DFT results

We ran r²SCAN+U+rVV10 on HfCu₂KBr₈ (P1̄, no. 2) and found that its mean atomic volume is 30 Å3/atom.
We ran r2SCAN meta-GGA on Ir₃Co₃Cr₂ (P6̄m2, no. 187) and found that its mean atomic volume is 13 Å3/atom.
When Zn₉Au₂Y₃ (Immm, no. 71) is calculated with r2SCAN meta-GGA, the mean atomic volume is 18 Å3/atom.
When Cu₄HfY₂Ge₄ (Immm, no. 71) is calculated with r2SCAN meta-GGA, the mean atomic volume is 17 Å3/atom.
When Cu2Hg2SF6 (Fd-3m) is calculated with r2SCAN meta-GGA, the mean atomic volume is 14 Å3/atom. Measurements on it find a volume of 14.06 Å³/atom (diffraction).
When Ga₂Ni₂Ba (Fddd, no. 70) is calculated with r2SCAN meta-GGA, the mean atomic volume is 20 Å3/atom.
We ran r²SCAN+rVV10 on TaNb2Te2Se4 (P3m1) and found that its mean atomic volume is 25 Å3/atom.
We ran r2SCAN meta-GGA on GaZn₂Mg₄ (R3̄m, no. 166) and found that its mean atomic volume is 20 Å3/atom.
When ZnRhTi₂ (P4/mmm, no. 123) is calculated with r2SCAN meta-GGA, the mean atomic volume is 15 Å3/atom.
When ordered Hf₀.₅Zr₀.₅Ag₃ (Pmm2, no. 25) is calculated with r2SCAN meta-GGA, the mean atomic volume is 18 Å3/atom.
When PtEuGe (P2₁3, no. 198) is calculated with r2SCAN meta-GGA, the mean atomic volume is 23 Å3/atom. When it is measured, the volume is 23.43 Å³/atom (diffraction).
We ran r2SCAN meta-GGA on In₅Ti₄Sc (P4/mmm, no. 123) and found that its mean atomic volume is 20 Å3/atom.
When PdNi₄Ti (F4̄3m, no. 216) is calculated with r2SCAN meta-GGA, the mean atomic volume is 12 Å3/atom.
When Zn₇IrLa₂ (P4̄m2, no. 115) is calculated with r2SCAN meta-GGA, the mean atomic volume is 19 Å3/atom.
When Tl2BiAsTe4 (P2/m) is calculated with r²SCAN+rVV10, the mean atomic volume is 33 Å3/atom.
We ran r²SCAN+rVV10 on C4H3N3O4 (P21/c) and found that its mean atomic volume is 10 Å3/atom. When it is measured, the volume is 10.31 Å³/atom (295 K, diffraction).